rock-salt AgF in Fm-3m
functional: HSE06
remark: without LO-TO splitting
ω_max(Γ): 158 cm^-1
expt.: zone-centre TO phonon = 5.1 THz (NaCl structure)

covellite CuS in P63/mmc
functional: OFR2
remark: without LO-TO splitting
ω_max(Γ): 435 cm^-1
expt.: CuS (P63/mmc): highest zone-centre phonon = 475 cm⁻¹ (film, Raman spectroscopy)

hexagonal InN
functional: AM05
remark: without LO-TO splitting
ω_max(Γ): 560 cm^-1
expt.: InN (F-43m): highest zone-centre phonon = 457 cm⁻¹ (film, Raman scattering)

tetragonal Na3SbS4 in P-421c
functional: LAK
remark: without LO-TO splitting
ω_max(Γ): 397 cm^-1

tarapacaite (K2CrO4)
functional: LDA
remark: without LO-TO splitting
ω_max(Γ): 987 cm^-1

ZB InP
functional: r2SCAN
remark: without LO-TO splitting
ω_max(Γ): 296 cm^-1
expt.: highest zone-centre phonon = 302 cm⁻¹ (zinc blende, confocal micro-Raman)

rock-salt RbI
functional: revPBE+D3
remark: without LO-TO splitting
ω_max(Γ): 74 cm^-1
expt.: RbI (Fm-3m): highest zone-centre phonon = 76 cm⁻¹ (film, far-infrared transmission)

spinel ZnCo2O4
functional: r2SCAN0
remark: without LO-TO splitting
ω_max(Γ): 779 cm^-1
expt.: ZnCo2O4 (Fd-3m): highest zone-centre phonon = 717.8 cm⁻¹ (film, resonance Raman)

Ruddlesden-Popper Sr2TiO4 in I4/mmm
functional: RPBE
remark: without LO-TO splitting
ω_max(Γ): 521 cm^-1
expt.: highest zone-centre phonon = 578 cm⁻¹ (powder, Raman)

m-LaVO4
functional: BLYP
remark: without LO-TO splitting
ω_max(Γ): 849 cm^-1
expt.: highest zone-centre phonon = 882 cm⁻¹ (single crystal, polarized Raman)

V2AlC MAX phase in P63/mmc
functional: PBE0
remark: without LO-TO splitting
ω_max(Γ): 721 cm^-1

NaCl-type SrS
functional: revPBE
remark: without LO-TO splitting
ω_max(Γ): 162 cm^-1
expt.: zone-centre TO phonon = 185 cm⁻¹

corundum-type Mg4Ta2O9 in P-3c1
functional: r2SCANh
remark: without LO-TO splitting
ω_max(Γ): 831 cm^-1
expt.: highest zone-centre phonon = 823 cm⁻¹ (powder, 84 K, Raman scattering)

monoclinic Ga2S3 in Cc
functional: r2SCAN-L
remark: without LO-TO splitting
ω_max(Γ): 395 cm^-1
expt.: highest zone-centre phonon = 411 cm⁻¹ (powder, infrared spectroscopy)

CdCl2 in R-3m
functional: rev-vdW-DF2
remark: without LO-TO splitting
ω_max(Γ): 222 cm^-1

rock-salt SrO
functional: r2SCANh
remark: without LO-TO splitting
ω_max(Γ): 218 cm^-1
expt.: highest zone-centre phonon = 224 cm⁻¹

LiV3O8 in P21/m
functional: vdW-DF-cx
remark: without LO-TO splitting
ω_max(Γ): 1034 cm^-1

rock-salt LiCl
functional: PET-OMAD, harmonic, on a structure that the potential relaxed and DFT didn't
remark: without LO-TO splitting
ω_max(Γ): 199 cm^-1
expt.: LiCl (Fm-3m): highest zone-centre phonon = 201 cm⁻¹ (film, far-infrared transmission)

AlB2-type MgB2 in P6/mmm
functional: HSE06
remark: without LO-TO splitting
ω_max(Γ): 736 cm^-1

brucite Mg(OH)2 in P-3m1
functional: PBE+D3
remark: without LO-TO splitting
ω_max(Γ): 3722 cm^-1
expt.: highest zone-centre phonon = 3650 cm⁻¹ (layered 1T brucite type, Raman spectroscopy)

V2GeC in P63/mmc
functional: rev-vdW-DF2
remark: without LO-TO splitting
ω_max(Γ): 680 cm^-1

rock-salt BaO
functional: PET-OMat, harmonic, on a structure that the potential relaxed and DFT didn't
remark: without LO-TO splitting
ω_max(Γ): 96 cm^-1
expt.: highest zone-centre phonon = 146 cm⁻¹ (infrared TO mode)

3C-SiC in F-43m
functional: vdW-DF2
remark: without LO-TO splitting
ω_max(Γ): 749 cm^-1
expt.: highest zone-centre phonon = 797.5 cm⁻¹ (3C (zinc blende), 292 K, FTIR reflectance)

ZrSiS in P4/nmm
functional: optB88-vdW
remark: without LO-TO splitting
ω_max(Γ): 335 cm^-1
expt.: highest zone-centre phonon = 347 cm⁻¹ (tetragonal PbFCl-type, single crystal, 300 K, Raman spectroscopy)